Computed values

Formula	Symmetry	observed	Theory	Volume [Å³/atom]
AsNaS2	No. 14	volume 23.00 Å³/atom (diffraction)	r2SCAN+rVV10	21.9
BeCaSi	No. 109	-	r2SCAN+rVV10	18.6
potassium iodate	No. 8	KIO3 (P1): volume 17.78 Å³/atom (diffraction)	r2SCAN meta-GGA	17.8
Be2F5Rb	No. 5	Be2F5Rb (P1): volume 14.31 Å³/atom (diffraction)	r2SCAN meta-GGA	14.9
NbTa2	No. 69	-	r2SCAN meta-GGA	18.0
BiSbSe2Te	No. 160	-	r2SCAN+rVV10	29.9
NaNbSe2	No. 194	volume 20.10 Å³/atom (diffraction)	optB86b-vdW	20.3
BeNi2Si2	No. 156	-	r2SCAN meta-GGA	11.3
Ba2Ge	No. 62	volume 38.42 Å³/atom (diffraction)	r2SCAN+rVV10	38.1
Cu3Ge4Te2I7	P3m1	-	HSE06+D3	28.7
GaRu4Ta3	No. 229	-	r2SCAN meta-GGA	15.2
Hg2Mg	No. 70	Hg2Mg (I4/mmm): volume 21.60 Å³/atom (diffraction)	r2SCAN meta-GGA	21.9
palladium dihydride	No. 225	-	r2SCAN meta-GGA	7.3
antimonyl bromide	No. 62	-	r2SCAN+D4	25.9
GaMgPt2	No. 123	-	r2SCAN meta-GGA	14.9
zirconium orthogermanate	No. 65	ZrGeO4 (I41/a): volume 10.41 Å³/atom (diffraction)	r2SCAN meta-GGA	11.1
MgRuSb	No. 129	-	r2SCAN meta-GGA	19.6
F4LiOTa	No. 9	-	r2SCAN meta-GGA	13.2
BN2Na3	No. 139	BN2Na3 (P21/c): volume 13.87 Å³/atom (diffraction)	HSE06 hybrid DFT	14.1
LaTh2	No. 129	-	r2SCAN meta-GGA	33.5
As2Li5	No. 166	-	r2SCAN meta-GGA	16.0
Ta4AlC5	I4/m	-	DFT (PBE)	10.9
RuSc3	No. 121	-	DFT (PBEsol)	20.1
BaZnAsH	P3m1	-	r2SCAN meta-GGA	20.6
Be(N3)Cl	P2/c	-	r2SCAN meta-GGA	15.3
hafnium silicon selenide	No. 129	volume 18.27 Å³/atom (diffraction)	DFT (PBEsol)	17.6
As2IrReTe2	No. 4	-	r2SCAN+rVV10	20.2
KS6Ta3	No. 189	-	r2SCAN+rVV10	23.2
RuSiP	P21/c	-	r2SCAN meta-GGA	14.9
ThPd2Be2	I4/mmm	-	DFT (PBEsol)	15.5
Ba3Bi2Pd2S	No. 166	-	r2SCAN meta-GGA	32.4
C2KO2Zr3	No. 166	-	r2SCAN meta-GGA	13.7